DFT results

Formula & System & Theory & Remark & Highest optical phonon frequency at Γ [cm^-1] & experiment \\
\hline
monoclinic HfO2 & biaxial ε∥ = -2%, (010) plane & PBEsol & without LO-TO splitting & 764 & unstrained HfO2 (P21/c): highest zone-centre phonon 773 cm⁻¹ (Raman scattering) \\